DFT results

Formula	Space group	System	Theory	Calculated minimum direct energy gap [eV]	experimental value
6H-CSi	#186	-	GW (G0W0 from PBE)	4.056	CSi (3C, F-43m): smallest direct gap = 5.8 eV (X5v-X1c critical point transition, assigned with band calculation, reflectivity)
monoclinic HfO2	P21/c	-1.5% biaxial strain in the (100) plane	GW (G0W0 from PBE)	5.565	unstrained HfO2 (monoclinic, P21/c): smallest direct gap = 5.61 eV (powder, 300 K, diffuse reflectance)
In2GaAs3	Imm2	-	r2SCAN+rVV10	0.246	-
ordered Mg<sub>0.5</sub>Zn<sub>0.5</sub>O	#115	+3% [100]/[001] shear strain	HSE06@PBE	3.563	Mg0.5Zn0.5O (alloy, P63mc): band gap = 4.5 eV (film)
LaScO3	P3m1	at 4 GPa	GGA-PBE	3.794	LaScO3 (Pnma) at ambient pressure: band gap = 6.0 eV (onset of optical conductivity)
LiCuCl2	R-3m	at 9 GPa	HSE	4.864	-
Li<sub>2</sub>O<sub>6</sub>SbV	#148	at the lattice parameters of Li<sub>2</sub>SbNbO<sub>6</sub>	GGA-PBEsol	1.784	-
Te2V2O9	Fdd2	+3% biaxial strain in the (001) plane	r²SCAN	2.320	Te2V2O9 (Fdd2): optical gap = 2.0 eV (roughly, from the cutoff near 620 nm, at an unstated temperature, by optical transmission, on a single crystal)
Ruddlesden-Popper Sr2ZrO4	I4/mmm	-4.5% biaxial strain in the (001) plane	r²SCAN	4.340	-
HfSiO4	F-43m	-	r2SCAN+D3(BJ)-ATM	5.354	-
NO<sub>6</sub>PRb<sub>2</sub>	#6	-	HSE06@PBE	5.126	-
BaBi<sub>2</sub>Mg<sub>2</sub>	#164	-	PBE+D3(BJ)	0.659	-